Simulation summary

compound  symmetry  case  experiment  method  remark  result
monoclinic CsBiN  C2/m, monoclinic  +2% biaxial strain in the (010) plane  -  DFT (r2SCAN)  -  average DOS within approximately ±0.2 eV of the Fermi level 0.591 states/eV per atom; E_strain 1.677 meV atom⁻¹; average in-plane normal stress (+ tensile, − compressive) 0.329 GPa
tetragonal CaRh2TlSi  I4mm, tetragonal  at 5 GPa  -  HSE12s  -  average DOS within approximately ±0.2 eV of the Fermi level 0.309 states/eV per atom
tetragonal KRh2P2  I4/mmm, tetragonal  -  -  WC  -  average DOS within approximately ±0.2 eV of the Fermi level 0.314 states/eV per atom
TiMoRh3Co3  P-4m2  -  -  DFT (r2SCAN)  -  average DOS within approximately ±0.2 eV of the Fermi level 0.640 states/eV per atom
rhombohedral LaAuMn2  R3m, rhombohedral  -  -  PBEsol+SOC  not the ground state  average DOS within approximately ±0.2 eV of the Fermi level 0.945 states/eV per atom; maximum atom-resolved spin moment 3.737 μB; largest magnitude of the atomic orbital moment μL 0.044 μB
Fe3Ga  Immm  -1% uniaxial strain along [010]  unstrained Fe3Ga (Fm-3m): ordered moment 1.7 μB (for Fe)  DFT-PBEsol  -  average DOS within approximately ±0.2 eV of the Fermi level 0.793 states/eV per atom; Fermi velocity averaged over the Fermi surface 2.854 10⁵ m/s; spin polarization near the Fermi level -21.44 %; maximum atom-resolved spin moment 2.249 μB; E_strain 0.416 meV atom⁻¹; uniaxial stress σ (positive in tension) -1.170 GPa
tetragonal YZrTe  P4/nmm, tetragonal  -  -  hybrid DFT (HSE06)  -  average DOS within approximately ±0.2 eV of the Fermi level 0.420 states/eV per atom
tetragonal Hf3TiRh2  P4mm, tetragonal  -  -  optB88-vdW  -  average DOS within approximately ±0.2 eV of the Fermi level 0.705 states/eV per atom
Ca2PdAuP2  P-6m2  -  -  DFT (r2SCAN)  -  average DOS within approximately ±0.2 eV of the Fermi level 0.189 states/eV per atom; Drude ħω_p (rms average over x, y and z) 4.108 eV; unscreened plasma energy in the basal plane 5.029 eV; bulk resistivity × MFP, directional mean 26.02 10⁻¹⁶ Ω m²; in-plane ρλ product 17.36 10⁻¹⁶ Ω m²
tetragonal NbNi6Ga  P4/mmm, tetragonal  -  -  WC  -  average DOS within approximately ±0.2 eV of the Fermi level 0.218 states/eV per atom
trigonal GePb5C2  P3m1, trigonal  -  -  hybrid DFT (HSE06)  -  average DOS within approximately ±0.2 eV of the Fermi level 0.296 states/eV per atom
tetragonal RuCoNiAl3  P4mm, tetragonal  -2% biaxial strain in the (001) plane  -  r2SCAN+rVV10  -  average DOS within approximately ±0.2 eV of the Fermi level 0.347 states/eV per atom; E_strain 11.14 meV atom⁻¹; average in-plane normal stress (+ tensile, − compressive) -7.600 GPa